DFT results

Compound	Symmetry	Case	Theory	Remark	Result	experiment
WTi2IrO8	Cmm2	-	DFT (PBEsol)	-	density of states within about 0.4 eV of the Fermi energy 0.195 states/eV per atom; VRH shear modulus G 100.8 GPa; Hill-averaged Young's modulus 266.5 GPa; Poisson's ratio (Voigt–Reuss–Hill average) 0.322	-
MgCd5Hg2Se8	Cm	-	WC	doubtful: it includes the strain energy of another functional's geometry	formation energy -0.58 eV atom⁻¹	-
Ta5Co	C2/m	(100) surface, 4.8 Å film	r2SCAN meta-GGA	-	spin polarisation near the Fermi level 3.86 %; highest spin magnetic moment among all atomic sites 1.538 Bohr magnetons	-
Cd4HgS4Se	R3m	(11-20) surface, 4.2 Å film	HSE06 hybrid DFT	-	calculated smallest valence-to-conduction band gap at the same k-point 2.738 eV	-
ScMnFe2C	P4/mmm	-	v2-sregTM	-	density of states within about 0.4 eV of the Fermi energy 0.486 states/eV per atom; highest spin magnetic moment among all atomic sites 2.062 Bohr magnetons	-
TiW8	I4/mmm	(110) surface, 20.1 Å film	DFT (PBEsol)	-	density of states within about 0.2 eV of the Fermi energy 0.503 states/eV per atom	-
LiAlTe2	I-42d	Zn substituting for Al, 1 in 10	r2SCAN meta-GGA	-	energy of substitution 1.46 eV	-
Ba2RhNi	R3m	neutral Ba vacancy (site 1 of 2), 28-atom cell, from the pure elements	SOGGA	doubtful: it includes the strain energy of another functional's geometry	formation enthalpy 2.66 eV	-
TaNbCo4	P-6m2	neutral Co vacancy (site 3 of 3), 36-atom cell, from the pure elements	r2SCAN meta-GGA	-	formation enthalpy 2.19 eV	-
BiCoO3 (bismuth cobaltate)	Pnma	(001) surface, 10.6 Å film	DFT (PBEsol)	-	calculated VBM–CBM gap 0.00 eV	bulk BiCoO3 (tetragonal perovskite, P4mm): band gap = 1.7 eV (powder, soft X-ray emission and absorption)
Rh4PtGa5	P4/mmm	-	DFT-LDA	-	density of states within about 0.2 eV of the Fermi energy 0.367 states/eV per atom	-
Au	Im-3m	Co substituting for Au, 3.12% Co	DFT (PBEsol)	-	density of states within about 0.4 eV of the Fermi energy 0.372 states/eV per atom; spin polarisation near the Fermi level -24.62 %; total spin moment m_s of the cell 1.772 Bohr magnetons; highest spin magnetic moment among all atomic sites 1.848 Bohr magnetons	-